DFT results

kalininite (zinc thiochromite); optB86b-vdW; calculated least direct gap 0.83 eV
AuI [P42/ncm]; optB88-vdW; energy of formation -0.03 eV/atom; vs lab value: formation enthalpy 0 eV/atom (powder, 298.15 K, evaluated thermochemical table)
Li2In2GeS6 [Cc], on the r2SCAN structure; r²SCAN0; calculated least direct gap 4.05 eV; vs lab value: band gap 3.45 eV (powder)
L12 FePd3 [Pm-3m], on the r2SCAN structure; RPA; energy of formation -0.25 eV/atom; vs lab value: formation enthalpy -63.99 kJ/mol (high-temperature direct synthesis calorimetry)
bixbyite In2O3 [Ia-3]; RPBE; electronic permittivity 5.06; vs lab value: electronic permittivity 4.08 (single crystal)
CuAs2O4 [P42/mbc]; SCAN; lattice constant a 8.626 Å; lattice constant c 5.544 Å; vs lab value: a = 8.59, c = 5.56 Å (diffraction)
AlB2-type chromium diboride [P6/mmm]; vdW-DF3-opt2; longitudinal speed of sound 9.89 km/s; transverse speed of sound 6.00 km/s; Debye temperature 998 K; vs lab value: Debye temperature 726 K
InSb2S4Cl [C2/m]; HSEsol; energy of formation -0.54 eV/atom
potassium silver vanadium sulfide K2AgVS4 [Fddd]; r²SCAN; volume 26.4 Å³/atom; vs lab value: volume 26.18 Å³/atom (diffraction)
Mo2S3 [P21/m]; r²SCAN; net moment 0.03 μB/atom
cesium gadolinium mercury selenide CsGdHgSe3 [Cmcm]; r²SCAN+rVV10 (remark: in its own antiferromagnetic order); net moment 0.00 μB/atom
β-potassium chromate(VI); SCAN; lattice constant a 7.595 Å; lattice constant b 5.820 Å; lattice constant c 10.282 Å; vs lab value: a = 5.92 Å (oP28, on the paper's own axes)
europium oxysulfate (Eu2O2(SO4)) [C2/c]; r²SCAN; energy of formation -2.58 eV/atom
double perovskite barium gadolinium niobate [I4/m]; B3LYP (remark: of the electrons alone, at long wavelengths); refractive index 2.06; birefringence 0.0154
gold (Au) [Fm-3m]; PBE+D3; volume 17.3 Å³/atom; vs lab value: volume 16.88 Å³/atom (293 K, diffraction)
B19 TiPt [Pmma]; AM05; lattice constant a 4.564 Å; lattice constant b 2.737 Å; lattice constant c 4.818 Å; vs lab value: a = 4.592, b = 2.761, c = 4.838 Å (powder, on the paper's own axes)
CsBi4Te6 [C2/m], on the r2SCAN+rVV10 structure; r²SCAN with spin-orbit coupling; calculated band gap 0.00 eV; vs lab value: band gap 0.1 eV (powder, 295 K, infrared diffuse reflectance)
half-Heusler TiCoSn; revPBE; net moment 0.29 μB/atom; vs lab value: saturation moment per atom 0.119 μB (C1_b half-Heusler)
wurtzite gallium(III) nitride [P63mc]; BLYP; energy of formation -0.35 eV/atom; vs lab value: formation enthalpy -37.7 kcal/mol (N2 equilibrium pressure)
zabuyelite (lithium carbonate) [C2/c]; r²SCAN0; calculated band gap 8.53 eV; vs lab value: optical gap 7.5 eV (roughly, between 7.1 and 7.6 eV by the onset's assumed shape, at 295 K, by reflection electron energy loss spectroscopy)
Mn2Al3Si3O11(OH)3 [P21/m]; r²SCAN; volume 9.1 Å³/atom; vs lab value: volume 9.33 Å³/atom (diffraction)
rock-salt niobium(IV) carbide [Fm-3m]; LAK; TO phonon at Γ 502 cm⁻¹; vs lab value: zone-centre TO phonon 17 THz, or 567 cm⁻¹ (zone-centre optical mode, TO and LO not distinguished)
molybdenum borocarbide (Mo2BC) [Cmcm]; r²SCAN+D4; isotropic shear modulus 201 GPa; isotropic Young's modulus 504 GPa; isotropic Poisson's ratio 0.253; elastic constant C11 570 GPa; elastic constant C12 214 GPa; elastic constant C13 226 GPa; vs lab value: Young's modulus 460 GPa (orthorhombic)
nickelphosphide (trinickel phosphide); r²SCAN-L; lattice constant a 8.939 Å; lattice constant c 4.368 Å; vs lab value: a = 8.95, c = 4.385 Å (diffraction)